{"compound": "HgCa2Cd2MgO6", "space_group": "Cm", "method": "DFT-PBEsol", "volume [Å³ per atom]": 15}
{"compound": "Ge2Ti2Te5", "space_group": "P-3m1", "system": "uniaxial [11-20] strain of +2%", "method": "rev-vdW-DF2", "volume [Å³ per atom]": 26}
{"compound": "AgRbO", "space_group": "I4/mmm", "system": "(100)-plane biaxial strain: -1%", "method": "PET-OMat-S (machine-learned potential)", "volume [Å³ per atom]": 25, "observed": "unstrained AgRbO (I4/mmm): volume 23.74 Å³/atom (diffraction)"}
{"compound": "VTaO5", "space_group": "P2_1/m", "system": "(001)-plane biaxial strain: +1.2%", "method": "PET-OMAD-S+D3(BJ) (machine-learned potential)", "volume [Å³ per atom]": 12, "observed": "unstrained VTaO5 (Pnma): volume 16.19 Å³/atom (diffraction)"}
{"compound": "Te2Ta2S9", "space_group": "Fdd2", "method": "MACE-MPA-0+D3(BJ) (machine-learned potential)", "volume [Å³ per atom]": 23}
{"compound": "NbAs", "space_group": "I4_1md", "system": "uniaxial [001] strain of +1.2%", "method": "DFT-PBEsol", "volume [Å³ per atom]": 17, "observed": "unstrained NbAs (I41md): volume 17.39 Å³/atom (diffraction)"}
{"compound": "B2 NiTi", "system": "under 9 GPa", "method": "TPSS", "volume [Å³ per atom]": 13, "observed": "NiTi (P21/m) at ambient pressure: volume 13.68 Å³/atom (diffraction)"}
{"compound": "C2Ge5Si5", "space_group": "P3m1", "method": "DFT-PBE", "volume [Å³ per atom]": 18}
{"compound": "Ga3As2Sb", "space_group": "P3m1", "method": "DFT-PBEsol", "volume [Å³ per atom]": 25}
{"compound": "sphalerite-type CdTe", "method": "DFT-PBEsol", "volume [Å³ per atom]": 34, "observed": "volume 34.01 Å³/atom (diffraction)"}
{"compound": "MoTaHfC3", "space_group": "P-3m1", "method": "DFT-PBEsol", "volume [Å³ per atom]": 11}
{"compound": "Al5PAs2Sb2", "space_group": "Cm", "system": "uniaxial [001] strain of -1.2%", "method": "DFT-PBE", "volume [Å³ per atom]": 25}
{"compound": "alpha-PtO2", "space_group": "P-3m1", "system": "(0001)-plane biaxial strain: +3.6%", "method": "PET-MAD-S 1.6+D3(BJ) (machine-learned potential)", "volume [Å³ per atom]": 12}
{"compound": "ScTaO4", "space_group": "Cmmm", "method": "MACE-MPA-0 (machine-learned potential)", "volume [Å³ per atom]": 12}
{"compound": "Ga2O3", "space_group": "Pbcn", "method": "SevenNet-0 (machine-learned potential)", "volume [Å³ per atom]": 10, "observed": "Ga2O3 (C2/m): volume 10.44 Å³/atom (273 K, diffraction)"}
{"compound": "Hg2STe", "space_group": "R3m", "method": "Stillinger-Weber (force field)", "volume [Å³ per atom]": 29}
{"compound": "InGa4Al3N8", "space_group": "Cm", "system": "+2% uniaxial strain along [001]", "method": "SevenNet-0 (machine-learned potential)", "volume [Å³ per atom]": 12}
{"compound": "Zn5Ni4Pt", "space_group": "C2/m", "system": "uniaxial [100] strain of +1.5%", "method": "PET-OMat-S (machine-learned potential)", "volume [Å³ per atom]": 13}
{"compound": "TiZrO4", "space_group": "R-3m", "method": "MACE-MPA-0 (machine-learned potential)", "volume [Å³ per atom]": 10}
{"compound": "Sn2NiCu5", "space_group": "Amm2", "system": "(010)-plane biaxial strain: -1%", "method": "PET-OMat-S (machine-learned potential)", "volume [Å³ per atom]": 14}
{"compound": "Zr2HfS6", "space_group": "P-3m1", "system": "(10-10)-plane biaxial strain: -1.2%", "method": "PET-MAD-S 1.6 (machine-learned potential)", "volume [Å³ per atom]": 19}
{"compound": "PtCo", "space_group": "R-3m", "system": "under 4 GPa", "method": "EAM (force field)", "volume [Å³ per atom]": 13, "observed": "PtCo (P4/mmm) at ambient pressure: volume 13.34 Å³/atom (diffraction)"}
{"compound": "Co5Ir", "space_group": "Amm2", "method": "DFT-PBE", "volume [Å³ per atom]": 12}
{"compound": "fluorite-type NiSi2", "system": "(110)-plane biaxial strain: -1.6%", "method": "DFT-PBEsol", "volume [Å³ per atom]": 13, "observed": "unstrained NiSi2 (Fm-3m): volume 13.17 Å³/atom (diffraction)"}
{"compound": "Hg7SeSTe5", "space_group": "Cm", "method": "DFT (LDA)", "volume [Å³ per atom]": 31}
{"compound": "Ru7B3", "space_group": "P6_3mc", "system": "(10-10)-plane biaxial strain: +1%", "method": "PET-MAD-S 1.6 (machine-learned potential)", "volume [Å³ per atom]": 11, "observed": "unstrained Ru7B3 (P63mc): volume 11.37 Å³/atom (diffraction)"}
{"compound": "AlB5P6", "space_group": "P-62m", "system": "at 4 GPa", "method": "PBE+D3(BJ)", "volume [Å³ per atom]": 15}
{"compound": "FeLaCa2O6", "space_group": "R-3", "method": "PET-OMat-S (machine-learned potential)", "volume [Å³ per atom]": 14}
{"compound": "VTaC2", "space_group": "P4/mmm", "method": "DFT-PBEsol", "volume [Å³ per atom]": 10}
{"compound": "TiTaW2Mo4", "space_group": "P4/mmm", "system": "+1.5% biaxial strain in the (001) plane", "method": "vdW-DF2", "volume [Å³ per atom]": 17}
{"compound": "MnPd2Co2Fe5", "space_group": "Amm2", "method": "DFT-PBEsol", "volume [Å³ per atom]": 12}
{"compound": "Sn3SiC4", "space_group": "P-43m", "system": "(001)-plane biaxial strain: -2.4%", "method": "DFT-PBE", "volume [Å³ per atom]": 14}